With HSE06, we obtain for Hf3As4 (I-43d) a calculated E_gap of 0.0 eV.

Calculations on Ca2Ge3O8 (C2/m) with HSE06 yield a calculated E_gap of 5.0 eV.

Calculations on Ca2TaMoO6 (P21/c) with HSE06 yield a calculated E_gap of 2.2 eV.

With HSE06, we obtain for S8O (Pca21) a calculated E_gap of 3.2 eV.

With HSE06, we obtain for La2(SeO3)3 (Pnma) a calculated E_gap of 5.0 eV.

With HSE06, we obtain for BiP5 (P21/m) a calculated E_gap of 0.0 eV.

With r²SCAN, we obtain for Ba2InGaO5 (Imma) a calculated E_gap of 2.1 eV.

Calculations on Al2GeS (Pna21) with HSE06 yield a calculated E_gap of 2.2 eV.

With GW (G0W0 from r2SCAN), we obtain for half-Heusler TaRuSb (start: r²SCAN) a calculated E_gap of 0.9 eV.

Calculations on W31Ru (Fm-3m) (ISPIN = 1) with r²SCAN yield a calculated E_gap of 0.0 eV.

With r²SCAN, we obtain for Ga4As3P (P-43m) a calculated E_gap of 1.2 eV. Experiment gives Ga4As3P (alloy, F-43m) a band gap of 1.72 eV (film, photoluminescence).

Calculations on ordered In0.2Al0.8Sb (Imm2) with HSE06 yield a calculated E_gap of 1.6 eV.

With G0W0 with spin-orbit coupling, we obtain for ordered InAs0.25P0.75 (I-42m) a calculated E_gap of 1.1 eV.

Calculations on Gd3AlO (P4/mbm) with HSE06 yield a calculated E_gap of 0.0 eV.

Calculations on GdCrB4 (Pbam) with r²SCAN yield a calculated E_gap of 0.0 eV.

With HSE06, we obtain for HfSn3O8 (P2) a calculated E_gap of 4.1 eV.

With HSE06, we obtain for brannerite-type ZnV2O6 (C2/m) a calculated E_gap of 3.7 eV. Experiment gives it a band gap of 2.09 eV (powder, diffuse reflectance).

With r²SCAN, we obtain for L12 LuAl3 (Pm-3m) a calculated E_gap of 0.0 eV. Experiment gives it a band gap of 0 eV (a metal, no gap).

Calculations on Sr2Mg17 (R-3m) (ISPIN = 1) with r²SCAN yield a calculated E_gap of 0.0 eV.

Calculations on Ca2ZrTiGe2O10 (P-1) with HSE06 yield a calculated E_gap of 4.9 eV.

With DD-RSH-CAM, we obtain for Na3Ca3AlP4 (P63mc) a calculated E_gap of 2.2 eV.

Calculations on Mg18Zn18OSe17S18 (P3m1) with r2SCANh yield a calculated E_gap of 2.7 eV.

With r²SCAN, we obtain for LiCa7Pt24O48 (Cmmm) a calculated E_gap of 0.0 eV.

Calculations on SmBiS3 (Pnma) with HSE06 (remark: 4f levels left out) yield a calculated E_gap of 2.3 eV.